Simulation summary

With r2SCAN meta-GGA, we obtain for gamma-Ni₂SiO₄ a volume of 9.3 Å3/atom. Experimentally, it has a volume of 9.30 Å³/atom (293 K, diffraction). With r2SCAN meta-GGA, we obtain for La2Pd2O7 (space group Fd-3m) a clamped-ion permittivity ε∞ computed with the r2SCAN functional of 8.70. With r2SCAN meta-GGA, we obtain for interstitial He (Heᵢ) in WRh₂O₆ (space group No. 136) (remark: in a cell of 18 atoms) an E_bind (single He interstitial) of -1.58 eV and a relaxation volume of one He interstitial of 2.1 Å³. Calculations on trigonal Ti₅Na₄O₁₂ with r2SCAN meta-GGA yield a calculated density of 3.73 g/cm^3, an energy relative to the most stable decomposition products of -14 meV/atom and an E_coh of 5.92 eV/atom.